First-principles data

SnPb3MgS5 in R3m
functional: PET-MAD-S 1.6 (machine-learned potential)
energy of formation: -0.81 eV per atom

Hf4C2AsS in P-6m2
functional: BEEF-vdW
remark: doubtful: it includes the strain energy of another functional's geometry
energy of formation: -1.17 eV per atom

InBi3Sn2Se8 in C2/m
functional: AM05
remark: doubtful: it includes the strain energy of another functional's geometry
energy of formation: -0.40 eV per atom

ScYC3N6 in Cm
functional: DFT-PBEsol
energy of formation: -0.81 eV per atom

Ga2In2ScN5 in Cm
functional: DFT-PBEsol
energy of formation: -0.52 eV per atom

Hf2TiS2Se4 in C2/m, sheet, 1 layer
functional: r2SCAN+D3(BJ)
energy of formation: -1.48 eV per atom

YMoN3 in Ama2
functional: PET-OMat-S (machine-learned potential)
energy of formation: -0.99 eV per atom

C40 titanium disilicide
functional: DFT-HSE06
remark: doubtful: it includes the strain energy of another functional's geometry
energy of formation: -0.56 eV per atom
experiment: TiSi2 (Fddd): formation enthalpy -170 kJ/mol (give or take 0.029, by high-temperature calorimetry)